When tetragonal CdS5Sr4 (I4/mmm) is calculated with SevenNet-l3i5+D3(BJ) (machine-learned potential), the wavenumber of the lowest-lying optical phonon at the Brillouin zone centre (negative if imaginary) is -78.89 cm^-1.
When monoclinic BeSSe2TeZn3 (Cm) is calculated with HSE06, the computed bandgap energy is 2.38 eV.
When tetragonal NiPdTi4 (P4/mmm) is calculated with r2SCAN (remark: without LO-TO splitting), the highest phonon wavenumber at q = 0 (without LO–TO splitting) is 322 cm^-1.
In the lab, NiSi (P213) shows a bulk modulus of 161 GPa (powder, diamond anvil cell XRD at room temperature). We ran PET-OMAD-S (machine-learned potential) on B20 NiSi and found that its B_0 is 182 GPa.
When rhombohedral NaO6ScTi2 (R3) is calculated with PBEsol, the isotropic shear modulus μ (Hill approximation) is 67.21 GPa, the Hill Young's modulus E_H is 175.2 GPa, the elastic tensor component C11 is 295.1 GPa, the elastic tensor component C12 is 130.3 GPa, the elastic tensor component C13 is 78.86 GPa and the elastic tensor component C33 is 208.0 GPa.
We ran HSE06 on hexagonal AgAsLi2 (P63/mmc) and found that its heat of formation is -0.57 eV per atom.
We ran WC on tetragonal CuOSY (P4/nmm) (at 5 GPa) (remark: without LO-TO splitting) and found that its highest phonon wavenumber at q = 0 (without LO–TO splitting) is 575 cm^-1.
When orthorhombic Ru2YZn3 (Cmmm) is calculated with PET-OMat-S (machine-learned potential), the isotropic shear modulus μ (Hill approximation) is 39.81 GPa, the Hill Young's modulus E_H is 107.3 GPa, the VRH Poisson's ratio is 0.348, the polycrystalline longitudinal sound velocity is 4.630 km/s, the polycrystalline transverse sound velocity is 2.237 km/s and the θ_D from the mean sound velocity is 291.4 K.